DFT results

Q: What does DFT (PBE) give for hP12-WB2 (space group P63/mmc)?
A: The average DOS within approximately ±0.4 eV of the Fermi level is 0.271 states/eV per atom.

Task: estimate the PET-OMAD-S (machine-learned potential) result for PbCdSeS (space group R3m).
Answer: bulk modulus K 63 GPa

Task: estimate the r2SCAN meta-GGA result for an ultrathin sheet of SSeTa (parallel bilayer, Se-on-Ta stacking).
Answer: average DOS within approximately ±0.2 eV of the Fermi level 0.743 states/eV per atom

In the lab, Ge (Fd-3m) shows a volume of 22.63 Å³/atom (298 K, diffraction).
Q: What does DFT (PBE) give for diamond-cubic germanium?
A: The cell volume per atom is 24 A^3/atom.

Q: What does DFT (PBE) give for PtRh (space group P4/nmm, No. 129) ((2,2) superlattice)?
A: The mass per unit volume is 16.69 g/cm³, the average nearest-neighbor distance is 2.708 Å, the unit cell dimension a is 2.750 Å, the cell parameter along the c axis is 7.846 Å, the mean bond length at the Pt site for 12-fold coordination is 2.789 Å and the mean bond length at the Rh site for 12-fold coordination is 2.728 Å.

Q: What does DFT (PBE) give for SnPbGeSi (space group Pmm2) (1 + 1 superlattice)?
A: The average DOS within approximately ±0.4 eV of the Fermi level is 0.090 states/eV per atom.

Q: What does PET-OMat-S (machine-learned potential) give for HfSi₄Ti₂Zr (space group Pm, No. 6) ((1,1) superlattice)?
A: The θD from the mean sound velocity is 503.4 K.

Q: What does MACE-MPA-0 (machine-learned potential) give for AlGaSb2 (space group P3m1)?
A: The formation enthalpy is -0.2 eV per atom.

Q: What does rSCAN give for Zr6AlSn (space group Pm-3)?
A: The average DOS within approximately ±0.4 eV of the Fermi level is 1.174 states/eV per atom.

In experiments on GaN (phase not stated), the band gap is 3.27 eV (direct, Γ point, cubic form implied by X and L points).
Task: estimate the DFT (PBEsol) result for GaN (space group P63/mmc) (remark: doubtful: it relaxed to a cell whose proportions differ from the given one's by over 8%).
Answer: calculated VBM–CBM gap 1.3 eV

Task: estimate the HSE06 hybrid DFT result for a sheet of Zn2PBr.
Answer: calculated Eg^dir 1.275 eV

Task: estimate the r²SCAN+rVV10 result for Ge₂SSeSn₂Te₂ (space group Pm, No. 6) ((2,2) superlattice).
Answer: mass per unit volume 5.675 g/cm³, average nearest-neighbor distance 2.678 Å, unit cell dimension a 4.727 Å, unit-cell parameter b 4.067 Å, cell parameter along the c axis 11.40 Å and angle between the a and c axes of the conventional cell 90.28 degrees

Task: estimate the PET-OMAD-S (machine-learned potential) result for CdHgS₂Se₂Zn₂ (space group P3m1, No. 156) ((1,1) superlattice).
Answer: bulk modulus K 60 GPa

Q: What does DFT-LDA give for a sheet of InGaSe2 (two layers, turned 180°, Se over In) (remark: doubtful)?
A: The E_vac − E_CBM is 4.8 eV.

Q: What does DFT (PBE) give for Pb2Sn2S2TeSe (space group Pm) (1 + 1 superlattice)?
A: The formation enthalpy is -0.4 eV per atom.

Task: estimate the DFT (PBE) result for rock-salt caesium bromide.
Answer: CBM effective mass 0.39 m0

Task: estimate the DFT (PBE) result for LaTaO₄ (lanthanum orthotantalate) (space group C2/c, No. 15) (remark: doubtful).
Answer: CBM effective mass 1.32 m0

Task: estimate the DFT-LDA result for a sheet of ZrTiBr2 (remark: doubtful: it includes the strain energy of another functional's geometry).
Answer: formation enthalpy -1.1 eV per atom

Task: estimate the DFT-LDA result for an ultrathin sheet of TiTe₂ (titanium(IV) telluride) (parallel bilayer, Te-on-Ti stacking).
Answer: work function φ 5.1 eV

Task: estimate the DFT (PBE) result for Au₂CuIn₃PdSn (space group Pmm2, No. 25) ((1,1) superlattice).
Answer: calculated VBM–CBM gap 0.0 eV

Q: What does DFT-LDA give for C₂SSeZr₄ (space group P3̄m1, No. 164) ((2,2) superlattice) (remark: doubtful: differences from other cells or methods may come from unequal k-meshes, smearings or other settings)?
A: The average DOS within approximately ±0.4 eV of the Fermi level is 0.232 states/eV per atom.

Q: What does PBE+D3(BJ) give for an ultrathin sheet of Bi₃N₄?
A: The formation enthalpy is 1.0 eV per atom.

Task: estimate the MACE-MPA-0 (machine-learned potential) result for an ultrathin sheet of CoI₂ (cobaltous iodide) (remark: doubtful: it includes the strain energy of another functional's geometry).
Answer: formation enthalpy -0.2 eV per atom

Task: estimate the revPBE+D3(BJ) result for Al₂AsGa₂N₂P (space group P1, No. 1) ((2,2) superlattice).
Answer: average DOS within approximately ±0.4 eV of the Fermi level 0.107 states/eV per atom

Q: What does WC give for NbSi₈Ta₂Ti (space group C222, No. 21) ((1,1) superlattice)?
A: The average DOS within approximately ±0.4 eV of the Fermi level is 0.325 states/eV per atom.

Q: What does DFT (PBEsol) give for PdPtSi₂ (space group P2₁/m, No. 11) ((3,3) superlattice)?
A: The cell volume per atom is 15 A^3/atom.

Q: What does DFT (PBE) give for BaMn₂O₆Sr (space group P6̄m2, No. 187) ((1,1) superlattice)?
A: The formation enthalpy is -2.2 eV per atom.

Task: estimate the DFT (PBEsol) result for CoCuIn (space group P3m1, No. 156).
Answer: magnetic moment per atom 0.5 Bohr magnetons per atom

Task: estimate the DFT (PBE) result for AlGaIn₂N₆Sc₂ (space group Pmm2, No. 25) ((2,2) superlattice).
Answer: mean bond length at the Ga site for 6-fold coordination 2.200 Å

Task: estimate the PET-OMAD-S+D3(BJ) (machine-learned potential) result for HfSSe (space group P3m1, No. 156) ((1,1) superlattice).
Answer: cell volume per atom 21 A^3/atom

Q: What does DFT (PBE) give for BaSrTiRuO6 (space group P4/mmm) (2 + 2 superlattice)?
A: The mass per unit volume is 6.140 g/cm³, the average nearest-neighbor distance is 2.146 Å, the unit cell dimension a is 3.983 Å, the cell parameter along the c axis is 16.02 Å, the mean bond length at the Sr site for 12-fold coordination is 2.794 Å and the mean bond length at the Ba site for 12-fold coordination is 2.850 Å.

Task: estimate the DFT (PBE) result for CoNiSi₄ (space group P4/mmm, No. 123).
Answer: cell volume per atom 13 A^3/atom